{"compound": "As2S2Se", "space_group": "R-3m", "system": "in the unit cell of Sc2S2Se", "method": "r²SCAN+D3(BJ)", "elastic constant C13 [GPa]": 11.43, "elastic constant C33 [GPa]": 27.30, "elastic constant C44 [GPa]": 17.16, "Poisson's ratio (Hill average)": 0.195}
{"compound": "C28H30O2S2", "space_group": "P-1", "system": "under 3 GPa", "method": "rVV10", "remark": "doubtful: the cell isn't fully relaxed", "lowest optical phonon at the zone centre (negative if imaginary) [cm⁻¹]": 49.74}
{"compound": "Bi2WO6", "space_group": "C2/m", "method": "r²SCAN", "shortest distance from Bi to its first shell of neighbours [Å]": 2.294, "longest distance from Bi to its first shell of neighbours [Å]": 2.719}
{"compound": "D022 TaPd3", "space_group": "I4/mmm", "method": "PET-OMAD-S (machine-learned potential)", "energy of formation [eV/atom]": -0.53, "observed": "formation enthalpy -144.4 kJ/mol (direct synthesis calorimetry at 1473 K)"}